r²SCAN run on Cu2O (copper(I) oxide) (Pn-3m), (111)-oriented surface, 9.8 Å thick finished: conduction band minimum below the vacuum level = 4.09 eV [experiment: Cu2O (cuprite, Pn-3m): electron affinity 3.1 eV (300 K, approximate)]
rev-vdW-DF2 run on 3R-tungsten disulphide, free-standing 2D crystal, layer number N = 1 finished: conduction band minimum below the vacuum level = 3.96 eV
PBEsol run on Al5PAs4 (Cm), (010)-oriented surface, 4.0 Å thick finished: conduction band minimum below the vacuum level = 3.81 eV
r²SCAN run on Sn3C2Ge (P3m1), (11-20)-oriented surface, 3.8 Å thick finished: conduction band minimum below the vacuum level = 4.10 eV
PBE run on Hg3SeTe2 (P3m1), (11-20) surface, 9.1 Å film finished: conduction band minimum below the vacuum level = 4.24 eV
PBE0@PBE run on PbSe (lead(II) selenide) (Cmcm), free-standing 2D crystal, number of layers: 3 finished: conduction band minimum below the vacuum level = 3.07 eV [experiment: PbSe (Fm-3m): electron affinity 4.2 eV]
HSEsol run on alpha-thorium orthosilicate, (110)-oriented surface, 12.6 Å thick finished: conduction band minimum below the vacuum level = 2.29 eV
LDA run on 2H-molybdenum ditelluride (P6_3/mmc), free-standing 2D crystal, number of layers: 2 finished: conduction band minimum below the vacuum level = 4.13 eV [experiment: MoTe2 (P63/mmc): electron affinity 4.14 eV (film, 5.6 nm, UPS valence edge combined with the Tauc gap)]